GeSnO3 [#221] was studied in PBE, where its Poisson's ratio (Hill average) equals 0.277, its longitudinal speed of sound in a polycrystal equals 6.345 km/s, its transverse speed of sound in a polycrystal equals 3.523 km/s and its elastic Debye temperature equals 490.1 K. Within RPBE, V4CN3 [#221] (at 7.5 GPa) is found to have a Poisson's ratio (Hill average) of 0.264, a longitudinal speed of sound in a polycrystal of 9.733 km/s, a transverse speed of sound in a polycrystal of 5.512 km/s and an elastic Debye temperature of 885.0 K. Ti3Zn [#221] (on the lattice of Ti3Au) was studied in r²SCAN, where its Poisson's ratio (Hill average) equals 0.281, its longitudinal speed of sound in a polycrystal equals 5.671 km/s, its transverse speed of sound in a polycrystal equals 3.130 km/s and its elastic Debye temperature equals 406.6 K. Within PBEsol, MgTe [#216] is found to have a Poisson's ratio (Hill average) of 0.356, a longitudinal speed of sound in a polycrystal of 3.711 km/s, a transverse speed of sound in a polycrystal of 1.757 km/s and an elastic Debye temperature of 182.7 K. BaIn2SbP [#186] was studied in PBE (remark: doubtful), where its Poisson's ratio (Hill average) equals 0.244, its transverse speed of sound in a polycrystal equals 2.097 km/s and its elastic Debye temperature equals 215.8 K. fluorite ZrO2 was studied in r²SCAN, where its Poisson's ratio (Hill average) equals 0.304, its longitudinal speed of sound in a polycrystal equals 8.148 km/s, its transverse speed of sound in a polycrystal equals 4.321 km/s and its elastic Debye temperature equals 646.4 K. As measured, it has a Poisson's ratio of 0.32 (cubic). As measured, ZrO2 (phase not stated) has a longitudinal speed of sound of 7020 m/s (ceramic, sample density 5.70 g/cm3) and a transverse speed of sound of 3660 m/s (ceramic, sample density 5.70 g/cm3). SrHfO3 [Pm-3m] (on the lattice of SrRuO3) was studied in PBEsol, where its Poisson's ratio (Hill average) equals 0.300, its longitudinal speed of sound in a polycrystal equals 7.578 km/s, its transverse speed of sound in a polycrystal equals 4.047 km/s and its elastic Debye temperature equals 588.6 K. Measurements on unstrained SrHfO3 (orthorhombic perovskite, Pnma) find a longitudinal speed of sound of 6118 m/s (ceramic, 298 K, 91% dense, ultrasonic pulse-echo), a transverse speed of sound of 3531 m/s (ceramic, 298 K, 91% dense, ultrasonic pulse-echo) and a Debye temperature of 490 K (ceramic, from elastic constants, 91% dense, ultrasonic pulse-echo). Ni3Si [Pm-3m] was studied in LDA, where its Poisson's ratio (Hill average) equals 0.294, its longitudinal speed of sound in a polycrystal equals 7.096 km/s, its transverse speed of sound in a polycrystal equals 3.835 km/s and its elastic Debye temperature equals 589.1 K. Within rSCAN, rock-salt InN [Fm-3m] is found to have a Poisson's ratio (Hill average) of 0.255, a longitudinal speed of sound in a polycrystal of 6.243 km/s, a transverse speed of sound in a polycrystal of 3.579 km/s and an elastic Debye temperature of 509.4 K. When InN (P63mc) is measured, the Debye temperature is 660 K (calorimetric, fit over narrow temperature range, heat capacity Debye fit). Within PBEsol, Lu2Hf2O7 pyrochlore is found to have a Poisson's ratio (Hill average) of 0.268, a longitudinal speed of sound in a polycrystal of 5.680 km/s, a transverse speed of sound in a polycrystal of 3.199 km/s and an elastic Debye temperature of 459.7 K. Within optB88-vdW, AuCu3-type YSn3 [Pm-3m] is found to have a Poisson's ratio (Hill average) of 0.375, a longitudinal speed of sound in a polycrystal of 3.367 km/s, a transverse speed of sound in a polycrystal of 1.506 km/s and an elastic Debye temperature of 170.0 K. When it is measured, the Debye temperature is 210 K (calorimetric). Within PBEsol, zinc blende ZnS is found to have a Poisson's ratio (Hill average) of 0.312, a longitudinal speed of sound in a polycrystal of 5.471 km/s, a transverse speed of sound in a polycrystal of 2.860 km/s and an elastic Debye temperature of 356.0 K. Experimentally, it has a Poisson's ratio of 0.29 (sphalerite, CVD material), a longitudinal speed of sound of 5.51 km/s (β), a transverse speed of sound of 2.78 km/s (from the shear modulus and density) and a Debye temperature of 315 K (cubic, 300 K).